Bi₄Ge₃O₁₂ (space group I-43d) | r2SCAN+rVV10 | V/N 15.1 Å3/atom [experiment: volume 15.34 Å³/atom (diffraction)]
Pd2TiIn (space group Fm-3m) | BLYP | V/N 17.7 Å3/atom